Computed values

Within r2SCAN+D3, iridium trisilicide (IrSi3) (P6_3mc) is found to have a net magnetization of 0.00 μB per atom.
Within r²SCAN, diiron phosphide (Fe2P) (P-62m) is found to have a net magnetization of 1.05 μB per atom. Measurements on it find a saturation moment per atom of 0.98 μB (hexagonal).
Mn2O3 (Pbca) was studied in HSE06+D3 (remark: in its own antiferromagnetic order), where its net magnetization equals 0.00 μB per atom.
Within HSE06+D3, filled skutterudite Fe4LaSb12 (remark: in its own antiferromagnetic order) is found to have a net magnetization of 0.00 μB per atom.
Ce2O3 (P-3m1) was studied in RPBE, where its net magnetization equals 0.40 μB per atom.
D03-ordered triiron aluminide was studied in revTPSS, where its net magnetization equals 1.50 μB per atom. Experiment gives it a saturation moment per atom of 1.3 μB.
fcc Ca (Fm-3m) was studied in r2SCAN0, where its net magnetization equals 0.00 μB per atom.
Er (P63/mmc) was studied in SCAN (remark: 4f moments left out), where its net magnetization equals 0.36 μB per atom. Experimentally, it has a saturation moment per atom of 9.1 μB.
Within HSE06+D3, L12 Pt3Fe (Pm-3m) is found to have a net magnetization of 1.34 μB per atom. When Pt3Fe (disordered fcc, Fm-3m) is measured, the saturation moment per atom is 1 μB (disordered by cold working, low temperature).
Within vdW-DF-cx, manganese(II) iodide (MnI2) (P-3m1) (remark: in its own antiferromagnetic order) is found to have a net magnetization of 0.00 μB per atom.
Within PBE, GdCd4O10B3 (Cm) (remark: in its own antiferromagnetic order) is found to have a net magnetization of 0.00 μB per atom.
intermetallic Cu2MnIn (Fm-3m) was studied in vdW-DF3-opt2, where its net magnetization equals 0.91 μB per atom. When it is measured, the saturation moment per atom is 1.01 μB (L2_1 (Heusler), per Mn atom, from saturation magnetisation at 0 K, magnetic measurements).
α-titanium silicon carbide was studied in r2SCAN+D4, where its net magnetization equals 0.00 μB per atom.
Within BLYP, the uranium ruthenium silicide URu2Si2 (I4/mmm) (remark: in its own antiferromagnetic order) is found to have a net magnetization of 0.00 μB per atom.
perovskite samarium chromite was studied in revPBE (remark: in its own antiferromagnetic order; 4f moments left out), where its net magnetization equals 0.00 μB per atom.
Within r2SCAN+U, dioptase (CuSiO3·H2O) (remark: in its own antiferromagnetic order) is found to have a net magnetization of 0.00 μB per atom.
Within revPBE, the gallium molybdenum sulfide GaMo4S8 (F-43m) is found to have a net magnetization of 0.08 μB per atom.
Within PBE0, cubic europium(II) fluoride (remark: in its own antiferromagnetic order) is found to have a net magnetization of 0.00 μB per atom.
RbCoF3 (Pm-3m) was studied in LDA (remark: in its own antiferromagnetic order), where its net magnetization equals 0.00 μB per atom.
9R-barium ruthenate (R-3m) was studied in r2SCAN+D3, where its net magnetization equals 0.13 μB per atom. Experiment gives BaRuO3 (3C cubic perovskite, Pm-3m) a saturation moment per atom of 0.16 μB.
tetragonal diiron boride (I4/mcm) was studied in BEEF-vdW, where its net magnetization equals 1.35 μB per atom. As measured, Fe2B (I4/mcm) has a saturation moment per atom of 1.27 μB (0 K, absolute saturation).
cobalt phosphorus trisulfide (CoPS3) (C2/m) was studied in optB86b-vdW, where its net magnetization equals 0.00 μB per atom.
Within revTPSS, CeB6 (Pm-3m) (remark: in its own antiferromagnetic order) is found to have a net magnetization of 0.00 μB per atom.
Within r2SCAN+rVV10, the cerium cobalt boride CeCo3B2 (P6/mmm) is found to have a net magnetization of 0.00 μB per atom.